DFT results

Crystal	Space group	Case	Theory	Remark	Result	experimental value
YAu2Ge2	I4/mmm	at 6 GPa	HSEsol	-	frequency of the lowest Γ-point optical mode (negative values denote imaginary frequencies) 49.68 cm-1	-
hexagonal CuF$_3$	P6$_3$22, No. 182	-3% (10-10) biaxial strain, out-of-plane dimension fixed	PET-MAD-S 1.6 (machine-learned potential)	-	E$_{strain}$ 12.61 meV atom⁻¹; average in-plane stress (tensile positive) -6.860 GPa	-
cubic TiW	Fd-3m, No. 227	-	HSE03	-	computed bandgap 0.00 eV	-
cubic InCu$_2$Mg	Fm-3m, No. 225	-	DFT (PBEsol)	-	E$_{form}$ -0.09 eV/atom	-
orthorhombic Mn$_3$Si$_2$Al	Cmmm, No. 65	with the lattice vectors of Mn$_3$Ga$_2$Al	r2SCAN meta-GGA	without LO-TO splitting	highest Γ-point phonon frequency 321 cm-1	-
CdZn4Se5	R3m	-1.5% biaxial strain in the (0001) plane	PET-MAD-S 1.6 (machine-learned potential)	without LO-TO splitting	highest Γ-point phonon frequency 243 cm-1	-
tetragonal V$_2$LuYO$_8$	I-4, No. 82	-	r2SCAN meta-GGA	-	bulk elastic modulus 161 GPa	-
trigonal MgRbSbI$_6$	P312, No. 149	at p = 6 GPa	HSE06 hybrid DFT	-	computed direct band gap 2.770 eV	-
open-framework Si (Si24)	-	-	HSE06 hybrid DFT	-	mean atomic volume 21.6 A^3/atom	Si (Fd-3m): volume = 20.02 Å³/atom (300 K, diffraction)
rhombohedral GeHfO$_3$	R3m, No. 160	-	PET-MAD-S 1.6+D3(BJ) (machine-learned potential)	-	elastic tensor component C$_{44}$ 42.38 GPa; VRH Poisson's ratio 0.340; longitudinal wave velocity of the polycrystalline aggregate 5.332 km/s; isotropic aggregate V$_S$ 2.628 km/s; Θ$_D$ (elastic) 364.8 K	-
NbIr	P4/mmm	-1.5% uniaxial strain along [100]	HSE06 hybrid DFT	-	frequency of the lowest Γ-point optical mode (negative values denote imaginary frequencies) 151.9 cm-1	-
monoclinic SnZnNa$_2$SeS$_3$	Cm, No. 8	-	r2SCAN meta-GGA	-	mean atomic volume 25.6 A^3/atom	-
TaNi2Ga	P4/mmm	on the lattice of VNi2Ga	r2SCAN meta-GGA	-	mean NN distance 2.463 Å; mean bond length between the Ta site and its 12 nearest neighbours 2.638 Å	-
V6Mo3MnCr2	Cmmm	-1.2% uniaxial strain along [010]	AM05	-	near-Fermi-level density of states (DOS, window half-width ≈ 0.4 eV) 0.787 states/eV per atom	-
orthorhombic Zr$_3$SiSe	Cmcm, No. 63	(001)-plane biaxial strain: +1.6%	MACE-MPA-0 (machine-learned potential)	-	E$_{strain}$ 4.291 meV atom⁻¹; average in-plane stress (tensile positive) 1.995 GPa	-
pyrite-type PbO$_2$	Pa-3, No. 205	-	DFT (PBEsol)	-	modulus of rigidity (Hill average) 59.31 GPa; Hill-averaged Young's modulus 157.3 GPa; elastic tensor component C$_{11}$ 215.3 GPa; elastic tensor component C$_{12}$ 118.2 GPa; elastic tensor component C$_{44}$ 67.78 GPa; VRH Poisson's ratio 0.326	-
monoclinic In$_2$SrO$_4$	P2$_1$/m, No. 11	-	MACE-MPA-0 (machine-learned potential)	-	E$_{form}$ -2.08 eV/atom	-
K2MnCl4Br2	I4/mmm	-1.2% biaxial strain in the (001) plane	MACE-MPA-0 (machine-learned potential)	-	frequency of the lowest Γ-point optical mode (negative values denote imaginary frequencies) -25.76 cm-1	-
GeS2	Ibam	on the lattice of SiS2	r2SCAN0	-	computed direct band gap 4.110 eV	-
orthorhombic CoTaNb	Imma, No. 74	-	DFT (PBEsol)	-	Θ$_D$ (elastic) 338.1 K	-
tetragonal PtK$_2$H$_4$	I4/mmm, No. 139	-	PET-MAD-S 1.6 (machine-learned potential)	-	E$_{form}$ -0.47 eV/atom	-
β-cristobalite SiO$_2$	I-42d, No. 122	-	PET-OMAD-S (machine-learned potential)	-	elastic tensor component C$_{44}$ 23.91 GPa; highest zone-center phonon frequency of the computed cell 1092 cm-1; VRH Poisson's ratio 0.042; longitudinal wave velocity of the polycrystalline aggregate 5.330 km/s; isotropic aggregate V$_S$ 3.687 km/s; Θ$_D$ (elastic) 481.2 K	SiO2 (amorphous): Poisson's ratio = 0.17, Debye temperature = 495 K (from elastic constants, low-temperature limit); SiO2 (amorphous, fused quartz): longitudinal speed of sound = 5970 m/s (ultrasound), transverse speed of sound = 3.72 km/s (ultrasonic)
orthorhombic AlIn$_4$P$_4$Sb	Imm2, No. 44	-	GFN1-xTB (tight binding)	-	frequency of the lowest Γ-point optical mode (negative values denote imaginary frequencies) -30.99 cm-1	-
Mg₄SSeTe₂	P3m1, No. 156	-	DFT (PBEsol)	-	electron band mass 0.21 mₑ	-